| compound | space group | system | theory | remark | result | observed |
|---|---|---|---|---|---|---|
| zinc telluride | - | hafnium replacing zinc, 6.25% Hf doping | HSE06 | - | calculated widest gap near the Fermi level 1.643 eV; calculated gap between filled and empty levels 0.401 eV; net spin moment of the cell 2 μB; largest spin moment on one atom 1.045 μB | undoped ZnTe (zinc blende, F-43m): band gap 2.25 eV |
| monoclinic Mg₃Cd₃S₅Te | Cm, No. 8 | phosphorus replacing sulfur (site 3 of 5), 1/15 substitution | r²SCAN | doubtful | calculated widest gap near the Fermi level 1.615 eV | - |
| Ta2NbSbO10 | Cm | N substituting for O (site 2 of 8), 10% N | SCAN | - | calculated widest gap near the Fermi level 1.261 eV; calculated gap between filled and empty levels 1.261 eV | - |
| monoclinic SrBiO₂Br | P2₁/m, No. 11 | - | PBEsol | - | calculated widest gap near the Fermi level 3.488 eV; calculated gap between filled and empty levels 3.488 eV | - |
| orthorhombic Cs₂TlSb | Imm2, No. 44 | arsenic replacing antimony, 1/9 substitution | M06-SX | doubtful | calculated widest gap near the Fermi level 0.516 eV; calculated gap between filled and empty levels 0.516 eV | - |
| orthorhombic zinc metasilicate | Ibam, No. 72 | - | revTPSS | - | calculated widest gap near the Fermi level 3.747 eV; calculated gap between filled and empty levels 3.747 eV | - |
| trigonal HfSnPtS₆ | P3m1, No. 156 | - | HSE06+D3(BJ) | - | calculated widest gap near the Fermi level 1.478 eV; calculated gap between filled and empty levels 1.478 eV | - |
| orthorhombic CuRhSiS₄ | Imma, No. 74 | - | GW (G0W0 from r²SCAN) | - | calculated widest gap near the Fermi level 1.583 eV; calculated gap between filled and empty levels 1.583 eV | - |
| cubic La₃Cu₃Sb₄ | I-43d, No. 220 | - | LDA | - | calculated widest gap near the Fermi level 0.216 eV; calculated gap between filled and empty levels 0.216 eV | - |
| orthorhombic CdHgZnS₃ | Pmm2, No. 25 | indium replacing zinc (site 2 of 2), 1/4 substitution | r²SCAN-L | - | calculated widest gap near the Fermi level 0.716 eV; calculated gap between filled and empty levels 0.000 eV | - |
| Na6P2SbSe7 | R3m | far pair | HSE12s | - | calculated widest gap near the Fermi level 0.707 eV; calculated gap between filled and empty levels 0.098 eV; net spin moment of the cell 2 μB; largest spin moment on one atom 0.442 μB | - |
| tetragonal hafnia | - | iron replacing hafnium, 25% Fe doping | HSE06 | - | calculated widest gap near the Fermi level 1.824 eV; calculated gap between filled and empty levels 1.824 eV; net spin moment of the cell 4 μB; largest spin moment on one atom 3.365 μB | undoped HfO2 (phase not stated): band gap 5.6 eV |
| rhombohedral In₆AlP₇ | R3m, No. 160 | gallium replacing indium (site 2 of 6), 1/18 substitution | HSE06 | - | calculated widest gap near the Fermi level 1.652 eV; calculated gap between filled and empty levels 1.652 eV | - |
| orthorhombic Pt₃CdO₆ | Cmmm, No. 65 | zinc replacing cadmium, 1/4 substitution | HSE06 | - | calculated widest gap near the Fermi level 1.266 eV; calculated gap between filled and empty levels 1.266 eV | - |
| Mg₂Al₂S₂Se₃ | - | neutral selenium monovacancy (3-fold site) in a sheet, 36-site supercell | HISS | - | calculated widest gap near the Fermi level 1.264 eV; calculated gap between filled and empty levels 1.264 eV | - |
| trigonal SrSnF₆ | P312, No. 149 | neutral fluorine monovacancy, 24-site supercell | HSE06 | - | calculated widest gap near the Fermi level 3.953 eV; calculated gap between filled and empty levels 2.086 eV; net spin moment of the cell 1 μB; largest spin moment on one atom 0.399 μB | - |
| orthorhombic Na₂CuAs | Cmcm, No. 63 | neutral copper monovacancy, 32-site supercell | DD-RSH-CAM | doubtful: a missing or small moment may come from starting with too little spin, or none | calculated widest gap near the Fermi level 0.965 eV; net spin moment of the cell 0.000 μB; largest spin moment on one atom 0.000 μB | - |
| zinc-blende GaN | F-43m | Cr substituting for Ga, 12.5% Cr | mBEEF | - | calculated widest gap near the Fermi level 0.959 eV; calculated gap between filled and empty levels 0.000 eV | undoped GaN (zincblende, F-43m): band gap 3.23 eV (298 K) |
| palmierite-type strontium orthovanadate | - | rubidium replacing strontium (6-fold site), 1/12 substitution | optPBE-vdW | - | calculated widest gap near the Fermi level 3.624 eV; calculated gap between filled and empty levels 0.000 eV | undoped Sr3V2O8 (R-3m): band gap 3.75 eV (powder, UV-vis diffuse reflectance) |
| rock-salt nickel(II) oxide | - | carbon replacing oxygen, 1/16 substitution | r²SCANh | not the ground state | calculated widest gap near the Fermi level 1.067 eV; net spin moment of the cell 28 μB; largest spin moment on one atom 1.733 μB | undoped NiO (NaCl type, Fm-3m): band gap 4.0 eV |
| tetragonal ZrSnSe₂S₂ | P-4, No. 81 | - | PBEsol | - | calculated widest gap near the Fermi level 0.982 eV; calculated gap between filled and empty levels 0.982 eV | - |
| Cd3Ga2HfO8 | Cm | neutral Hf-on-Cd antisite (site 3 of 3), 28-atom cell | HSE06 | - | calculated widest gap near the Fermi level 1.882 eV; calculated gap between filled and empty levels 0.996 eV | - |
| Ni2GeO4 | Fd-3m | Zr substituting for Ni, 1 in 8 | HSE06 | doubtful: the moment doesn't fit the electron count, so bands are partly filled on this k-mesh | calculated widest gap near the Fermi level 0.303 eV; calculated gap between filled and empty levels 0.000 eV; net spin moment of the cell 12.25 μB; largest spin moment on one atom 1.730 μB | - |
| triclinic Pb₂CdS₂Se | P1, No. 1 | - | HSE06 | - | calculated widest gap near the Fermi level 1.516 eV; calculated gap between filled and empty levels 1.516 eV | - |
| tetragonal CsMg₂Zn₂As₃ | P-4m2, No. 115 | - | HSE06 | - | calculated widest gap near the Fermi level 1.601 eV; calculated gap between filled and empty levels 1.601 eV | - |
| tetragonal Sr₃Hf₃HO₈ | I4/mcm, No. 140 | pair in the middle configuration | HSE06 | doubtful: the cell's symmetry or starting geometry may have kept it from a lower structure | calculated widest gap near the Fermi level 4.608 eV; calculated gap between filled and empty levels 0.000 eV | - |
| Al2O3 | P21/c | P substituting for O (site 1 of 3), 4.17% P | HSE06 | - | calculated widest gap near the Fermi level 1.705 eV; calculated gap between filled and empty levels 1.369 eV; net spin moment of the cell 1 μB; largest spin moment on one atom 0.336 μB | undoped Al2O3 (α (sapphire), R-3c): band gap 8.8 eV |
| tetragonal In₅GaP₄As₂ | P-4m2, No. 115 | - | LDA | - | calculated widest gap near the Fermi level 0.201 eV; calculated gap between filled and empty levels 0.201 eV | - |
| orthorhombic Pb₆Sn₂Se₃Te₅ | Amm2, No. 38 | - | HSE06 | - | calculated widest gap near the Fermi level 0.202 eV; calculated gap between filled and empty levels 0.202 eV | - |
| tetragonal Ga₂S₂Te | I4₁md, No. 109 | molybdenum replacing gallium, 1/16 substitution | DD-RSH-CAM | doubtful: the run may have ended in a false, metastable or unconverged electronic or spin state | calculated widest gap near the Fermi level 1.776 eV; calculated gap between filled and empty levels 1.776 eV; net spin moment of the cell 1 μB; largest spin moment on one atom 0.876 μB | - |
| monoclinic hafnium trisulfide | P2₁/m, No. 11 | nickel replacing hafnium, 1/8 substitution | CAM-B3LYP | doubtful | calculated widest gap near the Fermi level 3.141 eV | undoped HfS3 (monoclinic P2_1/m, P21/m): band gap 2.45 eV (single crystal, UV-VIS absorption) |
| monoclinic rubidium carbodiimide | C2/m, No. 12 | - | HSE06 | - | calculated widest gap near the Fermi level 4.144 eV; calculated gap between filled and empty levels 4.144 eV | - |